the (10-11) Pt<sub>2</sub>HfO<sub>6</sub> surface [P-31m] (12.5 Å thick film) was studied in r2SCAN+D3(BJ), where its calculated min. direct gap equals 0.537 eV.
The (010) surface of Cs2HfCl4Br2 [C2/m] (14.7 Å film) was studied in DFT (r2SCAN), where its calculated min. direct gap equals 3.987 eV.
the (001) BiLi<sub>9</sub>Sb<sub>2</sub> surface [Immm] (6.9 Å thick film) was studied in hybrid DFT (HSE06), where its calculated min. direct gap equals 0.935 eV.
Within DFT (r2SCAN), the (100) CuNa<sub>2</sub>CsS<sub>2</sub> surface [I4/mmm] (9.9 Å thick film) is found to have a calculated min. direct gap of 1.911 eV.
SiSTe [P21/c] was studied in HSE06+D3, where its calculated min. direct gap equals 2.913 eV.
Within hybrid DFT (HSE06), BaAlGeF [P4/nmm] (remark: doubtful: the run may have ended in a false, metastable or unconverged electronic or spin state) is found to have a calculated min. direct gap of 0.208 eV.
Within rev-vdW-DF2, a two-dimensional crystal of WSSe [Pmma] (4 layers thick) is found to have a calculated min. direct gap of 1.432 eV. Experimentally, WSSe (alloy, P63/mmc) has an optical gap of 1.77 eV (1 layer, micro-photoluminescence peak).
A (110)-oriented film of Na<sub>2</sub>KSb (thickness ≈ 8 Å) was studied in DFT (PBEsol), where its calculated min. direct gap equals 0.236 eV.
Within HSE06+D3(BJ), a sheet of SnAu2F8 [P-1] (2 layers) is found to have a calculated min. direct gap of 3.248 eV.
Within DFT (LDA), the (100) ordered Cs<sub>0.2</sub>Rb<sub>0.8</sub>Br surface [Immm] (9.8 Å thick film) is found to have a calculated min. direct gap of 3.574 eV.
Within DFT (LDA), the (100) surface of YAgS2 [C2] (6.6 Å film) is found to have a calculated min. direct gap of 2.257 eV.
CdBe<sub>4</sub>Te<sub>5</sub> [I-4m2] was studied in HISS+SOC, where its calculated min. direct gap equals 2.440 eV.
Within hybrid DFT (HSE06), the (010) surface of HgZn2S3 [Fdd2] (17.6 Å film) is found to have a calculated min. direct gap of 2.401 eV.
ordered LaP<sub>0.2</sub>As<sub>0.8</sub> [Immm] was studied in DFT (r2SCAN) (remark: doubtful: the gap is so narrow that the bands may be crossed or inverted), where its calculated min. direct gap equals 0.377 eV.
the (11-20) InGeGaTe<sub>3</sub> surface [P3m1] (6.3 Å thick film) was studied in hybrid DFT (HSE06), where its calculated min. direct gap equals 0.684 eV.
Within HSE12s, Al<sub>2</sub>Ga<sub>3</sub>As<sub>4</sub>Sb [Cm] is found to have a calculated min. direct gap of 1.597 eV.
Within HISS+SOC, the (001) PdPb<sub>2</sub>Cl<sub>6</sub> surface [P2<sub>1</sub>/c] (12.1 Å thick film) is found to have a calculated min. direct gap of 3.718 eV.
LuH<sub>2</sub>Br [R-3m] was studied in HSEsol, where its calculated min. direct gap equals 2.604 eV.
the (010) ordered In<sub>0.25</sub>Al<sub>0.75</sub>P surface [Cm] (7.9 Å thick film) was studied in hybrid DFT (HSE06), where its calculated min. direct gap equals 2.632 eV.
the (11-20) Cd<sub>2</sub>KRbAs<sub>2</sub> surface [P-3m1] (11.3 Å thick film) was studied in DFT (PBEsol), where its calculated min. direct gap equals 0.508 eV.
the (010) Bi<sub>2</sub>ZnF<sub>8</sub> surface [C2/m] (11.0 Å thick film) was studied in hybrid DFT (HSE06) (remark: doubtful: the cell may not be fully relaxed), where its calculated min. direct gap equals 5.744 eV.
Within HSE06+D3, a sheet of SnPtS2Se2 [C2/m] (1 layer) is found to have a calculated min. direct gap of 2.247 eV.
Within hybrid DFT (HSE06), the (010) ScLuY<sub>2</sub>O<sub>6</sub> surface [P2<sub>1</sub>/c] (8.2 Å thick film) is found to have a calculated min. direct gap of 4.802 eV.
Within mBEEF, Bi<sub>2</sub>Se<sub>3</sub> [P2<sub>1</sub>/m] is found to have a calculated min. direct gap of 1.364 eV. Experiment gives Bi2Se3 (tetradymite, R-3m) a band gap of 0.27 eV (298 K).